First-principles data

GaAl2N3 (Cmc21), temperature: 600, bands: hse06, carriers: holes, doping: 19
functional: perturbation theory (r²SCAN)
electronic permittivity, as AMSET was given it: 4.6

CuZrMg$_{2}$ (#139), (1 1 6) surface plane
functional: r²SCAN
surface energy: 1.5 J/m2

alpha-NaMnO2 (C2/m), temperature: 300
functional: HSE06
remark: without scattering by spins
lattice thermal conductivity in its best direction at 300 K by the Boltzmann equation in HSE06: 26.00 W/(m K)
mean lattice thermal conductivity with one isotope of each element at 300 K by the Boltzmann equation in HSE06: 12.54 W/(m K)
lattice thermal conductivity along a at 300 K by the Boltzmann equation in HSE06: 6.28 W/(m K)
lattice thermal conductivity along b at 300 K by the Boltzmann equation in HSE06: 26.00 W/(m K)
lattice thermal conductivity along c at 300 K by the Boltzmann equation in HSE06: 4.86 W/(m K)

BeMo (#63), (0 2 1) surface plane
functional: r²SCAN
surface energy: 3.4 J/m2

SnErLi (#186)
functional: r²SCAN
remark: 4f moments left out
net moment: 0.0 μB/atom

Sr2Ag5Ga5 (Pmmm)
functional: isotropic Eliashberg theory in PBEsol
superconducting temperature by isotropic Eliashberg theory: 1.8 K

L12 Cu$_{3}$Pt
functional: r²SCAN
spin polarisation of the current, negative for the minority spin: 0.00 %
lowest plasma frequency of any direction: 6.76 eV
highest plasma frequency of any direction: 6.76 eV
resistivity times mean free path: 8.9 10⁻¹⁶ Ω m²
resistivity times mean free path, along the best axis: 8.9 10⁻¹⁶ Ω m²
resistivity times mean free path, along the worst axis: 8.9 10⁻¹⁶ Ω m²

CoFeB$_{2}$ (#11), (0 1 2) surface plane
functional: r²SCAN
work function: 5.2 eV

Mg3SbN (Pm-3m)
functional: AMSET without the carriers' screening of phonons (r²SCAN's bands fitted to HSE06's, with spin-orbit coupling)
share of polar phonons in the pure crystal's scattering of holes at 600 K: 98 %
ratio of the best axis's peak power factor with holes at 600 K by AMSET to the worst axis's at that doping: 1.0
peak power factor with holes at 600 K by AMSET along the best axis: 9.4 μW/(cm K²)
conductivity with 10¹⁹ holes per cm³ at 600 K by AMSET: 55 S/cm
mobility with 10¹⁹ holes per cm³ at 600 K by AMSET: 34 cm²/(V s)

Sn$_{3}$Y$_{5}$ (#193)
functional: r²SCAN
remark: the magnetic order is undecided
largest atomic moment: 0.04 μB
magnetisation: 0.02 T
size of the spin polarisation at Fermi level: 1 %
lead of parallel spins over the best other order: 0.0 meV per magnetic atom

GaAgTeSe (#9), (1 1 -1) surface plane
functional: r²SCAN+rVV10
surface energy: 0.5 J/m2

Ca$_{2}$Sr$_{2}$As$_{2}$O (#139)
functional: Boltzmann equation in r²SCAN
share of the lattice thermal conductivity that is tunnelling between modes at 300 K by the Boltzmann equation in r2SCAN: 3.35 %
ratio of the best direction's lattice thermal conductivity to the worst's at 300 K by the Boltzmann equation in r2SCAN: 1.41
lattice thermal conductivity in its worst direction at 300 K by the Boltzmann equation in r2SCAN: 3.04 W/(m K)
mean width of the phonons, as a share of their frequency, at 300 K by the Boltzmann equation in r2SCAN: 1.65 %
mean lattice thermal conductivity in r2SCAN at 300 K: 3.87 W/(m K)

MgZnTeS (R3m)
functional: Boltzmann equation in r²SCAN+rVV10
share of the lattice thermal conductivity that is tunnelling between modes at 300 K by the Boltzmann equation in r2SCAN: 0.59 %
ratio of the best direction's lattice thermal conductivity to the worst's at 300 K by the Boltzmann equation in r2SCAN: 1.52
lattice thermal conductivity in its worst direction at 300 K by the Boltzmann equation in r2SCAN: 11.49 W/(m K)
mean width of the phonons, as a share of their frequency, at 300 K by the Boltzmann equation in r2SCAN: 0.85 %
mean lattice thermal conductivity at 300 K by the Boltzmann equation in r2SCAN: 15.48 W/(m K)
mean lattice thermal conductivity in r2SCAN with dispersion forces at 300 K in grains of 20 nm: 3.97 W/(m K)

CsCl-type RhMg (#221)
functional: PBEsol
volume: 15 Å³/atom
expt.: volume 14.88 Å³/atom (diffraction)

V2Si2O7 (Fd-3m)
functional: HSE06
calculated least direct gap: 3.65 eV

Ir$_{6}$Ta$_{2}$B (#225)
functional: Eliashberg theory (on r²SCAN's linear response, with PBEsol's spin-orbit correction)
Sommerfeld coefficient γ in r2SCAN, with any correction for spin-orbit coupling: 14.06 mJ/(mol K²)
superconducting temperature by anisotropic Eliashberg theory in r2SCAN, with any correction for spin-orbit coupling: 0.4 K
electron-phonon coupling λ in r2SCAN, with any correction for spin-orbit coupling: 0.42
superconducting temperature by isotropic Eliashberg theory in r2SCAN, with any correction for spin-orbit coupling: 0.4 K
London penetration depth without defects in r2SCAN, with any correction for spin-orbit coupling: 64 nm
coherence length without defects in r2SCAN, with any correction for spin-orbit coupling: 1030 nm

RbSr(CO3)F (P-6m2)
functional: HSE06
calculated least direct gap: 5.96 eV

Mg4RhGa3 (Pmm2)
functional: r²SCAN
volume: 18 Å³/atom

Ca$_{3}$N$_{2}$ (#167)
functional: HSE06
calculated least direct gap: 1.84 eV
density: 2.72 g/cm³
energy above competing phases: 18 meV/atom
expt.: Ca3N2 (α, anti-bixbyite, Ia-3): band gap 1.55 eV; Ca3N2 (γ): density 2.63 g/cm³ (X-ray)

V$_{6}$O$_{13}$ (#12)
functional: r²SCAN+U
shear modulus: 74 GPa
Young's modulus: 194 GPa

LaPdSn (P-62m)
functional: r²SCAN
volume: 24 Å³/atom

GaZn$_{2}$AgS$_{4}$ (#121)
functional: strained cells' stresses (r²SCAN)
longitudinal modulus, as AMSET was given it: 112 GPa

Bi$_{2}$SnZn (#122), (1 1 0) surface plane
functional: r²SCAN+rVV10
work function: 4.3 eV

InSc$_{2}$S$_{4}$ (#12)
functional: r²SCAN
net moment: 0.0 μB/atom